First-principles data

At the HSE06@PBE level, the wurtzite zinc sulphide(11-20) surface (P63mc, No. 186) (film thickness 5.8 Å) shows an IP of 7.08 eV. In experiments on ZnS (phase not stated), the ionisation energy is 7.5 eV.
At the PBE+D3(BJ) level, ordered SnS1.5Se0.5 (Cm, No. 8) (remark: doubtful) shows a CBM effective mass of 0.35 m_0.
According to PBEsol+D3(BJ), rocksalt calcium selenide (Fm-3m, No. 225) has a theoretical widest DOS gap near the Fermi level EF of 1.876 eV and a theoretical electronic gap between occupied and empty levels of 1.876 eV. When CaSe (Fm-3m) is measured, the band gap is 3.85 eV.
At the revTPSS level, neutral V_Mg in gamma-magnesium hydride (Pbcn, No. 60) (24-atom host supercell) shows a theoretical widest DOS gap near the Fermi level EF of 3.588 eV and a theoretical electronic gap between occupied and empty levels of 3.588 eV.
At the PW91 level, the (001) surface of WMo (Pmmm) (15.6 Å film) shows an electronic density of states near the Fermi level (within about 0.2 eV) of 0.658 states/eV per atom.
According to DFT-PBE, the TiNbCN(11-20) surface (R3m, No. 160) (film thickness 4.6 Å) (remark: doubtful) has an electronic density of states near the Fermi level (within about 0.2 eV) of 0.497 states/eV per atom.
According to DFT-PBE, neutral O_i in ordered Al0.75In0.25N (P-43m, No. 215) (32-atom host supercell) has a displacement d_max of the most displaced host atom of 0.671 angstrom.
According to DFT-PBEsol, F substituting for O in SiGeN2O (P21) (16.7% F) has a cell spin magnetic moment of 1 μB.
At the DFT-PBE level, the (11-20) surface of GaAlNAs (P3m1) (3.6 Å film) shows a theoretical band-gap energy of 2.16 eV.
At the rigid-ion Morse (force field) level, the (001) surface of rock-salt CaO (Fm-3m) (7.2 Å film) shows a γ_surf of 0.81 J m⁻². In the lab, CaO (Fm-3m) shows a mean surface energy of 1.31 J/m² (296 K, total surface energy, heat of solution).
According to DFT-PBE, Na4ClF3 (Pm-3m) (remark: doubtful: the cell and its end members may not have kept one structure) has a formation energy referenced to the Fm-3m phases of NaF and NaCl of 113.1 meV per atom.
According to AM05, Ag_Zn (site 5 of 5) in Mg2Zn5O7 (R3m, No. 160) (site fraction 1/15) (remark: doubtful: the moment doesn't fit the electron count, so bands are partly filled on this k-mesh) has a cell spin magnetic moment of 0.729 μB and a highest spin moment of any atom of 0.188 μB.